Simulation summary

We ran LDA on Ir<sub>5</sub>LiAl<sub>4</sub> [P4/mmm] (remark: doubtful: it includes the strain energy of another functional's geometry) and found that its formation energy is -0.80 eV/atom.

When IrAl<sub>5</sub> [Pmmm] ((010) in-plane biaxial strain of +2.4%, no out-of-plane cell relaxation) is calculated with PET-OMAD-S (machine-learned potential) (remark: without LO-TO splitting), the highest zone-center phonon frequency is 381 cm-1.

We ran r²SCAN on MgTiSiO<sub>5</sub> [Cc] and found that its volume is 11.1 Å³/atom.

We ran evGW0@r²SCAN on δ-gallium(II) selenide (-1% uniaxial strain parallel to [11-20]) and found that its calculated smallest direct gap is 2.324 eV. In the lab, GaSe (P63mc) shows a band gap of 3.0 eV (film, 2 layers, 77 K, scanning tunnelling spectroscopy).

When Ta<sub>2</sub>Nb<sub>2</sub>Co<sub>4</sub>SiGe<sub>3</sub> [I-42m] is calculated with DD-r²SCANH, the calculated band gap is 1.60 eV.

When Ga<sub>3</sub>AlN<sub>2</sub>P<sub>2</sub> [P3m1] (-0.75% uniaxial strain parallel to [11-20]) is calculated with LDA, the density of states within about 0.2 eV of the Fermi level is 0.092 states/eV per atom.

We ran GGA-PBEsol on V<sub>4</sub>GaSnC<sub>2</sub> [P-6m2] and found that its lowest optical phonon at the zone centre (negative if imaginary) is 85.01 cm⁻¹.

We ran HSE06+D3(BJ) on 2H-SnS2 [P-3m1] (at 3 GPa) and found that its calculated smallest direct gap is 2.809 eV. When SnS2 (CdI2 type, P-3m1) at ambient pressure is measured, the smallest direct gap is 2.88 eV (single crystal, forbidden direct transitions, optical absorption).

When oxygen [C2/m] is calculated with rVV10 (remark: without LO-TO splitting), the highest zone-center phonon frequency is 1489 cm-1.

When Mg<sub>2</sub>La<sub>2</sub>Ag<sub>2</sub>Si<sub>3</sub>Ge [C2] is calculated with PET-MAD-S 1.6 (machine-learned potential), the formation energy is -0.57 eV/atom.

When CrB-type yttrium monosilicide [Cmcm] ((100)-plane biaxial strain: +3%) is calculated with LDA (remark: without LO-TO splitting), the highest zone-center phonon frequency is 311 cm-1.

When Ni<sub>3</sub>Ag [C2/m] is calculated with HSE (remark: doubtful: the cell isn't fully relaxed), the density of states within about 0.4 eV of the Fermi level is 0.200 states/eV per atom, the spin polarisation near the Fermi level is 8.17 % and the largest spin moment on one atom is 1.170 μB.

When ZrSiSb<sub>2</sub> [Amm2] is calculated with r²SCAN, the resistivity times mean free path, ρλ (mean over directions) is 54.69 10⁻¹⁶ Ω m².

We ran RS-DDH on AlScN<sub>2</sub> [C2/m] ((100)-plane biaxial strain: -1.5%) and found that its calculated smallest direct gap is 2.272 eV.

When LiRh2In [Fm-3m] is calculated with HISS, the volume is 14.5 Å³/atom.

We ran r²SCAN on CdGeAsP [I2<sub>1</sub>2<sub>1</sub>2<sub>1</sub>] and found that its mean distance from As to its 4 nearest neighbours is 2.532 Å.